DFT results

Calculations on Sc2TiO5 (Pnma) with r2SCAN meta-GGA yield a frequency of the highest phonon mode of 911 cm^-1, a highest LO phonon frequency at Γ of 888 cm^-1, a first moment of the normalized phonon density of states of 373 cm^-1, a Debye temperature θD from the average phonon frequency of 716 K, a maximum phonon gap of 0 cm^-1 and a vibrational zero-point energy of 69.4 meV/atom.
Calculations on monoclinic strontium copper chromium sulfide SrCuCrS3 (P21/m) with r2SCAN meta-GGA yield a frequency of the highest phonon mode of 338 cm^-1, a highest LO phonon frequency at Γ of 332 cm^-1, a first moment of the normalized phonon density of states of 199 cm^-1, a Debye temperature θD from the average phonon frequency of 382 K, a maximum phonon gap of 0 cm^-1 and a vibrational zero-point energy of 37.0 meV/atom.
Calculations on monoclinic bismuth copper oxide BiCuO2 (P21/m) with r²SCAN+rVV10 yield a frequency of the highest phonon mode of 689 cm^-1, a highest LO phonon frequency at Γ of 688 cm^-1, a first moment of the normalized phonon density of states of 269 cm^-1, a Debye temperature θD from the average phonon frequency of 516 K, a maximum phonon gap of 60 cm^-1 and a vibrational zero-point energy of 50.0 meV/atom.
With r2SCAN meta-GGA, we obtain for cubic manganese (I-43m) a frequency of the highest phonon mode of 298 cm^-1, a first moment of the normalized phonon density of states of 174 cm^-1, a Debye temperature θD from the average phonon frequency of 333 K, a maximum phonon gap of 12 cm^-1, a vibrational zero-point energy of 32.3 meV/atom and a cv at 298 K of 0.426 J/g·K. Experimentally, Mn (I-43m) has a Debye temperature of 410 K (compiled low-temperature limit).
With r2SCAN meta-GGA, we obtain for tetragonal aluminum niobate (I41md) a frequency of the highest phonon mode of 869 cm^-1, a first moment of the normalized phonon density of states of 417 cm^-1, a Debye temperature θD from the average phonon frequency of 799 K, a maximum phonon gap of 27 cm^-1, a vibrational zero-point energy of 77.5 meV/atom and a cv at 298 K of 0.579 J/g·K.
With r2SCAN meta-GGA, we obtain for orthorhombic copper manganese chromium sulfide CuMnCrS4 (Imma) (remark: may be too low, without LO-TO splitting) a frequency of the highest phonon mode of 396 cm^-1.
Calculations on triclinic BaFe(SeO4)2 (P-1) with r²SCAN+U yield a frequency of the highest phonon mode of 907 cm^-1, a highest LO phonon frequency at Γ of 902 cm^-1, a first moment of the normalized phonon density of states of 371 cm^-1, a Debye temperature θD from the average phonon frequency of 711 K, a maximum phonon gap of 338 cm^-1 and a vibrational zero-point energy of 68.9 meV/atom.
Calculations on C14 FeBe2 with r2SCAN meta-GGA yield a frequency of the highest phonon mode of 891 cm^-1, a first moment of the normalized phonon density of states of 445 cm^-1, a Debye temperature θD from the average phonon frequency of 854 K, a maximum phonon gap of 60 cm^-1, a vibrational zero-point energy of 82.8 meV/atom and a cv at 298 K of 0.694 J/g·K.